When ordered InSe0.75S0.25 (P3m1, No. 156) is calculated with DFT (LDA), the heat of formation is -0.52 eV atom⁻¹.
We ran HSE06@PBE on Pb2ZrGeN4 (Cm, No. 8) (-1% isotropic strain within the (100) plane) and found that its calculated direct band gap is 2.977 eV.
When A-type La2O3 is calculated with GW (G₀W₀@PBE), the calculated electronic band gap is 5.46 eV. As measured, it has a band gap of 5.5 eV.
When Y3AlN4 (Cmmm) is calculated with DFT-PBEsol, the calculated direct band gap is 0.301 eV.
When TaN (P6_3/mmc, No. 194) (at the lattice parameters of MoN) is calculated with DFT-PBEsol, the average distance from each atom to its closest neighbor is 2.160 angstrom and the mean distance d_avg of the 6 nearest atoms from the Ta site is 2.160 angstrom.
When a sheet of Zr2VWTe8 is calculated with hybrid DFT (HSE06) (remark: not the ground state; doubtful), the net magnetic moment μ is 0.12 Bohr magnetons per atom.
When YMn3Ta3Ge6 (P6mm, No. 183) is calculated with DFT-PBEsol, the mean density of states in a window of roughly ±0.4 eV centred on EF is 0.475 states/eV per atom, the degree of spin polarisation around EF is 9.35 % and the largest local magnetic moment (spin contribution) is 2.053 μB.
We ran PBE0 on K2AuP (Cmcm, No. 63) and found that its calculated direct band gap is 2.199 eV.
When LiFe3Co2O8 (R3m, No. 160) is calculated with PBE+U, the lattice parameter along the a axis is 5.937 angstrom and the length of lattice vector c is 14.35 angstrom.
When InB2Sb3 (P-6m2, No. 187) is calculated with PBE+D3(BJ), the heat of formation is 0.58 eV atom⁻¹.
When In2GaSc2Sb5 (Imm2, No. 44) is calculated with DFT-PBE, the cell volume per atom is 35.2 A^3/atom.
We ran DFT (r2SCAN) on L12 ScPd3 and found that its cell volume per atom is 15.8 A^3/atom. Measurements on ScPd3 (Pm-3m) find a volume of 15.79 Å³/atom (diffraction).